Computed values

## Sr3WS6 (C2/m)
SCAN0 results
computed direct band gap: 1.940 eV

## HgZn<sub>3</sub>S<sub>2</sub>Se<sub>2</sub> (Pmm2, No. 25)
r²SCAN results
computed direct band gap: 1.106 eV

## potassium aluminum selenide (KAlSe<sub>2</sub>) (I-42d, No. 122)
GW (G₀W₀@r2SCAN) results
computed direct band gap: 4.520 eV

## LaCdPO (R-3m, No. 166), cell parameters taken from LaZnPO
GGA-PBEsol results
computed direct band gap: 1.340 eV

## R-Nb2O5 (C2/m), +2.4% uniaxial strain along [001]
B3LYP results
computed direct band gap: 4.910 eV
measured: unstrained Nb2O5 (orthorhombic, Pbam): band gap = 3.5 eV

## Na<sub>2</sub>Ta<sub>2</sub>Se<sub>3</sub>S (P3m1, No. 156)
HSE06 results
computed direct band gap: 1.529 eV
directionally averaged hole effective mass (harmonic mean): 0.605 m₀

## carbon ditelluride (CTe<sub>2</sub>) (Pnma, No. 62)
GGA-PBEsol results
computed direct band gap: 0.958 eV

## C<sub>4</sub>H<sub>9</sub>N<sub>7</sub> (P2<sub>1</sub>/m, No. 11), at a pressure of 8 GPa
HSE06+D3(BJ) results
computed direct band gap: 5.726 eV

## Cs<sub>4</sub>Ca<sub>4</sub>AsPSb<sub>2</sub> (Aem2, No. 39)
PBE0 results
computed direct band gap: 3.009 eV

## B<sub>4</sub>BiAsSb<sub>2</sub> (Amm2, No. 38), (001) in-plane biaxial strain of -1.6%
HLE17 results
computed direct band gap: 0.693 eV

## indium gallium arsenide (In<sub>2</sub>Ga<sub>3</sub>As<sub>5</sub>) (Imm2, No. 44), (001) in-plane biaxial strain of +2%
HSE06 results
computed direct band gap: 0.579 eV
measured: Ga0.6In0.4As (alloy, F-43m): band gap = 0.9 eV (polycrystal, direct, n-type, extrapolated to 0 K, optical absorption)

## LuHOSe (P2<sub>1</sub>/m, No. 11)
HSE06 results
computed direct band gap: 3.800 eV

## elemental nitrogen (N) (Immm, No. 71), at a pressure of 1.5 GPa
rev-vdW-DF2 results
computed direct band gap: 7.151 eV
measured: N2 (Pa-3): optical gap = 8.5 eV (film, 6 K, VUV absorption)

## TiSn<sub>2</sub>S<sub>4</sub>Se<sub>2</sub> (C2/m, No. 12)
HSE06 results
computed direct band gap: 1.087 eV

## NaAlS2 (R-3m), on the lattice of AgAlS2
v2-sregTM results
computed direct band gap: 1.752 eV

## La2ScGaO6 (C2/m)
PBEsol0 results
computed direct band gap: 6.437 eV

## yttrium lead tantalum oxide (YPb<sub>2</sub>TaO<sub>6</sub>) (I4/m, No. 87), at a pressure of 6 GPa
AM05 results
computed direct band gap: 2.154 eV

## NaLi2YP2 (P-3m1), on the lattice of NaLi2AcP2
r2SCANh results
computed direct band gap: 2.203 eV

## C<sub>18</sub>H<sub>4</sub>F<sub>4</sub>N<sub>4</sub>S<sub>4</sub> (P-1, No. 2)
LDA results
computed direct band gap: 1.478 eV

## barium calcium silver arsenide (BaCaAg<sub>2</sub>As<sub>2</sub>) (P-3m1, No. 164), ε_[11-20] = -0.75%, uniaxial
HSE06 results
computed direct band gap: 0.516 eV
ΔE vs. the undeformed cell: 0.806 meV/atom
stress along the uniaxial loading direction (positive for tension): -0.747 GPa

## C<sub>12</sub>H<sub>6</sub>Se<sub>6</sub> (C2/c, No. 15), at a pressure of 6 GPa
r2SCAN+D3(BJ) results
computed direct band gap: 0.737 eV

## InN (P42/mnm)
HSEsol results
computed direct band gap: 0.711 eV
directionally averaged hole effective mass (harmonic mean): 0.190 m₀
measured: InN (wurtzite, P63mc): band gap = 0.7 eV (298 K, approximate)

## MgCuInTe3 (Cm)
HSE06 results
computed direct band gap: 1.387 eV
arithmetic mean of the Voigt and Reuss shear moduli: 17.70 GPa
aggregate Young's modulus Y (VRH): 46.58 GPa
Poisson's ratio (Voigt–Reuss–Hill average): 0.316
longitudinal wave velocity of the polycrystalline aggregate: 3.586 km/s
polycrystalline transverse sound velocity: 1.861 km/s

## SbPbF<sub>7</sub> (P-1, No. 2)
HISS results
computed direct band gap: 6.308 eV
directionally averaged hole effective mass (harmonic mean): 2.931 m₀

## ytterbium oxide chloride (YbOCl) (R-3m, No. 166)
LAK results
remark: 4f levels left out
computed direct band gap: 5.790 eV

## chromium ruthenium phosphide (CrRuP) (Pnma, No. 62), at a pressure of 5 GPa
LMBJ results
computed direct band gap: 0.423 eV

## GeSbTe<sub>3</sub> (R-3, No. 148)
HSE06+D3(BJ) results
computed direct band gap: 0.346 eV

## CaSbAsO<sub>6</sub> (P312, No. 149)
GGA-PBEsol results
computed direct band gap: 3.444 eV

## LaPtSbO<sub>6</sub> (P312, No. 149)
HSE06 results
computed direct band gap: 4.235 eV

## Cd<sub>3</sub>PbS<sub>2</sub>Te<sub>2</sub> (R3m, No. 160), cell parameters taken from Cd<sub>3</sub>HgS<sub>2</sub>Te<sub>2</sub>
HISS+SOC results
computed direct band gap: 1.442 eV

## magnesium tin lead selenide (MgSn<sub>3</sub>PbSe<sub>5</sub>) (Cm, No. 8), ε_[001] = -0.5%, uniaxial
optPBE-vdW results
computed direct band gap: 0.555 eV

## auric chloride (AuCl<sub>3</sub>) (P2<sub>1</sub>/c, No. 14), shear strain of +3% between the [001] and [010] directions
GW (G₀W₀@r2SCAN) results
computed direct band gap: 3.244 eV
median energy of optical transitions: 7.777 eV